Calculated properties

Calculations on α-ferrous sulfate with r²SCAN+U yield a maximum magnetic moment on an individual atom of 3.46 Bohr magnetons, a net magnetization of 0.00 T and a FM stabilisation energy against the most favourable competing order of -6 meV per magnetic atom. In experiments on it, the ordered moment is 4.1 μB (orthorhombic, for Fe, 4.2 K).

Calculations on MgMoO₃ (magnesium molybdenum oxide) in Pnma with r²SCAN+U yield a maximum altermagnetic spin splitting of 0.08 eV, a mean altermagnetic band splitting of 0.011 eV and an altermagnetic (AM) stabilisation energy ΔE = min(E_non-AM) − min(EAM) of 4.7 meV per magnetic atom.

With DFT-r2SCAN, we obtain for C14 Laves phase Fe₂Ti a G of 87 GPa and a Young's modulus of 218 GPa.

With r²SCAN+U, we obtain for Zn4CoO5 in P3m1 a calculated min. direct gap of 1.07 eV. In the lab, Zn0.8Co0.2O (alloy, wurtzite, P63mc) shows a band gap of 3.17 eV (nanostructure, UV-Vis absorption).

Calculations on Ba₄P₂O in Cmce with DFT-r2SCAN yield a density of 4.66 g/cm3, an energy above the convex hull of competing phases of -15 meV per atom and a cohesive energy of 4.23 eV atom⁻¹.

Calculations on full-Heusler AlMnCo₂ with r²SCAN+DMFT at 600 K with a fixed double counting yield a magnetic-ion PDOS normalized to the total DOS at the poorer DMFT gap edge (0 when the gap is absent or determined by a wide band) of 0.00 %.

With HSE06+D3, we obtain for lithium indium telluride (LiInTe₂) in I4̄2d a volume of 31 Å³/atom.

With r²SCAN+rVV10, we obtain for HoICl₂ in C2/m a G of 6 GPa and a Young's modulus of 16 GPa.

Calculations on TlV₂Te₄ (thallium vanadium telluride) in C2/m with r²SCAN+rVV10 (remark: the magnetic order is undecided) yield a maximum magnetic moment on an individual atom of 1.96 Bohr magnetons, a net magnetization of 0.00 T, an absolute value of the spin polarization at EF of 0.00 % and a FM stabilisation energy against the most favourable competing order of -5 meV per magnetic atom.

Calculations on rubidium dodecahydro-closo-dodecaborate (Rb₂B₁₂H₁₂) in Fm3̄ with DFT-r2SCAN yield a volume of 12 Å³/atom. In experiments on it, the volume is 12.28 Å³/atom (diffraction).

Calculations on K₃NaFe₂O₈ (potassium sodium iron oxide) in P3̄m1 with DFT-r2SCAN yield a volume of 15 Å³/atom.

With DFT-r2SCAN, we obtain for Pt₂SnSb₃ (platinum tin antimonide) in P2₁ an E_form of -0.5 eV atom⁻¹.

With HSE06 with spin-orbit coupling, we obtain for Cu₆ZrWS₈ (copper zirconium tungsten sulfide) in F4̄3m a calculated VBM–CBM gap of 2.1 eV.

With r²SCAN+U, we obtain for ludwigite (Mg₂FeO₅B) a bulk elastic modulus of 168 GPa.

With diffusion Monte Carlo on cohesion (with LDA's fixed nodes, against r²SCAN+rVV10), we obtain for FeOCl-type zirconium nitride iodide a change in cohesive energy on going from DFT to diffusion QMC of -0.04 eV atom⁻¹.

With AFQMC on cohesion (against r²SCAN+rVV10), we obtain for BaAg₂S₂ (barium silver sulfide) in P3̄m1 a cohesive energy correction ΔE_coh from AFQMC of -0.26 eV atom⁻¹.